According to DFT (r2SCAN), AuBr₂₈C₁₅Hf₃₀SbTe [Cm] has a D_calc of 6.86 g/cc, a decomposition energy (negative if stable) of 42 meV/atom, an E_coh per atom of 5.89 eV per atom and a density of states at the Fermi level of 0.12 per eV per atom.
At the evGW0 level, Br₂Cl₁₄CsMg₅Rb₅ [I4mm] shows a calculated bandgap energy of 7.10 eV.
According to hybrid DFT (HSE06), AlCsO₂ [C2/c] has a calculated smallest direct gap of 5.44 eV.
At the DFT (r2SCAN) level, B₆Mg₃Ni₂₀ [Fm3̄m] shows a ΔEf of -0.29 eV per atom.
At the DFT (r2SCAN) level, Ga₃LiMg₃Te₈ [P4̄] shows a B0 of 32 GPa.
At the BEEF-vdW level, O₁₃Th₃Y₅ [R3̄] shows a calculated bandgap energy of 0.00 eV.
At the r²SCAN-L level, Mg2Mo2C [P-3m1] shows a mean atomic volume of 15.8 Å³ per atom.
At the DFT (r2SCAN) level, Ba₃BeO₅ [P2₁/m] shows a mean atomic volume of 18.5 Å³ per atom.
According to DFT (r2SCAN), O₄S₅ThY₂Zn₄ [P4̄m2] has a magnetization M of 0.00 Bohr magnetons per atom.
At the r²SCAN+U+rVV10 level, NaNi2AlO6 [Pnma] shows a mean atomic volume of 9.1 Å³ per atom.
According to HSE06+D3, HgCd4Te5 [R3m] has a calculated bandgap energy of 1.13 eV. As measured, HgCd4Te5 (alloy, F-43m) has a band gap of 1.05 eV (300 K, optical transmission).
At the r²SCAN+rVV10 level, Se₁₃Ta₁₀Te₅ [Cm] shows a B0 of 71 GPa.
At the RPBE level, the (010) surface of Ba4InO [Cmcm] shows an E_ads(N) from RPBE of -0.13 eV.
At the hybrid DFT (HSE06) level, Sr2WO5 [P21/c] shows a calculated smallest direct gap of 4.03 eV, a calculated band gap including spin-orbit coupling of 4.02 eV, a D_calc of 5.12 g/cc and a decomposition energy (negative if stable) of 90 meV/atom. In experiments on Sr2WO5 (Pna21), the band gap is 4.0 eV (powder, UV-vis diffuse reflectance).
At the DFT (r2SCAN) level, an O₇S₂Ti₃Y₂(100) slab [Cmc2₁] shows an ionisation energy of 6.94 eV.
At the DFT (r2SCAN) level, AlHfTa₈ [C2/m] shows a B0 of 175 GPa.
According to r²SCAN+rVV10, an InLiS₃Se₇Zn₈(001) slab [P2/m] has an ionisation potential from a semi-local functional of 6.53 eV and a χ (semilocal DFT) of 4.69 eV.
At the DFT (r2SCAN) level, rocksalt LaN shows a mean atomic volume of 18.7 Å³ per atom. Experiment gives it a volume of 18.30 Å³/atom (diffraction).
At the r²SCAN+U level, As₂BaNiO₇ [P2₁/c] shows a magnetization M of 0.00 Bohr magnetons per atom.
At the r²SCAN+rVV10 level, Cu₂NS₄ [C2/m] shows a D_calc of 3.72 g/cc, a decomposition energy (negative if stable) of 68 meV/atom, an E_coh per atom of 3.75 eV per atom and a density of states at the Fermi level of 0.33 per eV per atom.
At the DFT (r2SCAN) level, MoO₈Sb₂ [P2₁] shows a mean atomic volume of 11.8 Å³ per atom.
According to DFT (r2SCAN), Ga₅V₂ [P4/mbm] has a D_calc of 6.92 g/cc, a decomposition energy (negative if stable) of -85 meV/atom, an E_coh per atom of 3.67 eV per atom and a density of states at the Fermi level of 0.19 per eV per atom.
According to DFT (r2SCAN), the (001) surface of PdPtAu [P4/nmm] (slab: large) has a r²SCAN adsorption energy of O of 2.93 eV, a ΔE_OOH* (r2SCAN) of 4.53 eV and an E_ads(O) − E_ads(OOH) (r²SCAN) of -1.60 eV.
At the r²SCAN+rVV10 level, the (101) surface of chalcopyrite LiGaTe2 [I-42d] shows a specific surface energy of 0.47 J/m^2.